Calculated properties

magnesium zinc oxide (MgZn₂O₃) (P3m1, #156) was studied in PET-OMAD-S (machine-learned potential), where its volume equals 11.8 Å3/atom. Within PBEsol, Co2ZrSi2 (I4/mmm) is found to have a volume of 13.2 Å3/atom. ordered Sn₀.₂Si₀.₈C (R3m, #160) was studied in PBEsol, where its volume equals 11.4 Å3/atom. Within PBEsol, lanthanum yttrium nitride (La₃YN₄) (Pm3̄m, #221) is found to have a volume of 17.2 Å3/atom. KBi₄O₆I (P6/mmm, #191) was studied in r²SCAN, where its volume equals 25.8 Å3/atom. ordered Mg₀.₅Zn₀.₅O (P3m1, #156) was studied in MACE-MPA-0+D3(BJ) (machine-learned potential), where its volume equals 12.0 Å3/atom. Within SevenNet-l3i5 (machine-learned potential), HfZrTi₂VN₅ (Imm2, #44) is found to have a volume of 10.5 Å3/atom. Within PBEsol, YScN2 (C2/m) is found to have a volume of 12.8 Å3/atom. Within PBE, hafnium vanadium oxide (HfVO₄) (I4₁md, #109) is found to have a volume of 11.4 Å3/atom. CsCNS (Pnma, #62) was studied in r²SCAN, where its volume equals 26.6 Å3/atom. As measured, it has a volume of 26.31 Å³/atom (diffraction). Within PBEsol, LaYAl6 (P-6m2) is found to have a volume of 20.4 Å3/atom. Within MACE-MPA-0+D3(BJ) (machine-learned potential), ordered Hf₀.₅Ti₀.₅O₂ (Pc, #7) is found to have a volume of 10.9 Å3/atom. the Ru-Co-Ni compound Ru₂CoNi (Pmmm, #47) was studied in SevenNet-l3i5 (machine-learned potential), where its volume equals 12.3 Å3/atom. ordered In₀.₅Ga₀.₅AlSe₃ (R3, #146) was studied in PBE, where its volume equals 22.8 Å3/atom. the Mg-Sn compound Mg₂Sn (P6̄2m, #189) was studied in LDA, where its volume equals 22.3 Å3/atom. Experimentally, Mg2Sn (Fm-3m) has a volume of 25.80 Å³/atom (diffraction). Within PBEsol, tantalum oxide (Ta₂O₅) (Cm, #8) is found to have a volume of 12.7 Å3/atom. Experiment gives Ta2O5 (Pmmm) a volume of 12.73 Å³/atom (diffraction). SrAg4Au (P-6m2) was studied in PBEsol, where its volume equals 21.0 Å3/atom. ordered In₀.₅Al₀.₅ScO₃ (R3, #146) was studied in MACE-MPA-0 (machine-learned potential), where its volume equals 11.4 Å3/atom. As2SeS2 (Cm) was studied in PET-MAD-S 1.6+D3(BJ) (machine-learned potential), where its volume equals 22.7 Å3/atom. Within PBEsol, potassium iron arsenide (KFe₂As₂) (I4/mmm, #139) is found to have a volume of 18.9 Å3/atom. zinc-blende InSb was studied in LDA, where its volume equals 33.8 Å3/atom. As measured, InSb (F-43m) has a volume of 33.98 Å³/atom (diffraction). Th₄As₃PTe₄ (I4̄2m, #121) was studied in r²SCAN, where its volume equals 27.4 Å3/atom. Within PBE, MgZnSi2O6 (R3) is found to have a volume of 9.2 Å3/atom. Within PBE, Cd₃Zn₃TeS₂Se₃ (P31m, #157) is found to have a volume of 26.3 Å3/atom.